When tetragonal Cd2 S1 Te1 (space group P4/mmm) is calculated with rev-vdW-DF2, the bulk modulus B0 is 59 GPa.
We ran HSEsol on monoclinic Ge2 Sb2 Se5 (space group Cm) ((010) biaxial strain, ε = -0.8%) and found that its theoretical electronic band gap is 0.15 eV.
When KSr2AsF2 (space group P-6m2) (at 2 GPa) is calculated with HSE06 hybrid DFT, the theoretical electronic band gap is 0.00 eV.
We ran GFN1-xTB (tight binding) on Ga3PAs2 (space group Pmm2) (+3% biaxial strain in the (100) plane) and found that its volume per atom is 24.5 Å^3/atom.
We ran Stillinger-Weber (force field) on R8 Si (space group R-3) (-1% uniaxial strain along [0001]) and found that its energy relative to the unstrained structure is 0.427 meV/atom and its uniaxial stress (+ tensile, − compressive) is -0.790 GPa.
When trigonal Br1 Sb1 Zn2 (space group P3m1) is calculated with PBE+D3(BJ) (remark: without LO-TO splitting), the highest phonon wavenumber at q = 0 (without LO–TO splitting) is 224 cm⁻¹.
When cubic Ga2 Gd3 Ni6 (space group Im3̄m) is calculated with PBE+U, the volume per atom is 16.3 Å^3/atom.
When rhombohedral Ga1 O3 Sc1 (space group R32) is calculated with DFT (PBEsol) (remark: doubtful), the direction-averaged hole mass mh (harmonic mean) is 1.371 m0.
We ran DFT (PBE) on orthorhombic O6 Pb2 Sb1 V1 (space group Pmm2) and found that its density of states within about 0.2 eV of the Fermi energy is 0.231 states/eV per atom, its near-EF spin polarization is 64.56 % and its maximum spin magnetic moment on a single atom is 0.696 Bohr magnetons.
We ran optB88-vdW on cubic Au7 Mo1 (space group Fm3̄m) (remark: doubtful: the run may have ended in a false, metastable or unconverged electronic or spin state) and found that its density of states within about 0.2 eV of the Fermi energy is 1.274 states/eV per atom and its maximum spin magnetic moment on a single atom is 0.000 Bohr magnetons.
We ran DFT (PBE) on orthorhombic HZO (HfZrO₄) (space group Cmmm) ((001) biaxial strain, ε = -1.5%) and found that its theoretical Eg^dir is 3.737 eV.
When cubic O6 Sn1 Sr2 Ti1 (space group Fm3̄m) ((001) biaxial strain, ε = -2%) is calculated with DFT (PBE), the theoretical Eg^dir is 3.219 eV.
We ran GW (G0W0@PBE) on trigonal Li2 Na2 S1 Se3 (space group P3m1) and found that its theoretical electronic band gap is 1.49 eV.
When orthorhombic sodium cuprate(III) (NaCuO₂) (space group Cmcm) is calculated with DFT (PBE), the volume per atom is 14.0 Å^3/atom. Measurements on NaCuO2 (C2/m) find a volume of 11.45 Å³/atom (diffraction).
We ran DFT (PBEsol) on rhombohedral F1 Mg2 N1 (space group R3m) and found that its E_form is -1.52 eV atom⁻¹.
When TiV2NbO8 (space group Pmmm) (+1.6% uniaxial strain along [100], other dimensions held) is calculated with DFT-LDA, the density of states within about 0.4 eV of the Fermi energy is 0.531 states/eV per atom, the near-EF spin polarization is 74.49 % and the maximum spin magnetic moment on a single atom is 1.274 Bohr magnetons.
We ran PET-OMAD-S (machine-learned potential) on trigonal Ge1 Si1 (space group P3m1) ((0001) biaxial strain, ε = +1.5%) and found that its volume per atom is 21.7 Å^3/atom.
We ran r2SCAN meta-GGA on orthorhombic Al1 Cu1 Ru1 W1 (space group Pmmm) (at a pressure of 7.5 GPa) and found that its volume per atom is 13.5 Å^3/atom.
When rock-salt rubidium chloride ((001) biaxial strain, ε = -1.5%) is calculated with DFT (PBEsol), the theoretical electronic band gap is 4.96 eV. Experiment gives unstrained RbCl (Fm-3m) a band gap of 8.3 eV.
We ran r²SCAN+rVV10 on Ga4B2N3P3 (space group P3m1) (at 6 GPa) and found that its density of states within about 0.4 eV of the Fermi energy is 0.140 states/eV per atom.
When trigonal zinc germanium nitride (ZnGeN₂) (space group P3m1) is calculated with DFT-LDA (remark: without LO-TO splitting), the highest phonon wavenumber at q = 0 (without LO–TO splitting) is 787 cm⁻¹. In the lab, ZnGeN2 (Pna21) shows a highest zone-centre phonon of 785.9 cm⁻¹ (single crystal, polarized micro-Raman).
We ran PET-OMat-S (machine-learned potential) on tetragonal Hf1 V3 (space group P4/mmm) and found that its E_form is 0.08 eV atom⁻¹.
When Cd3In (space group Immm) (-1.6% uniaxial strain along [100]) is calculated with PBE+D3(BJ), the theoretical electronic band gap is 0.00 eV.
When rhombohedral Ag1 Bi2 (space group R3̄m) is calculated with AM05, the E_form is 0.15 eV atom⁻¹.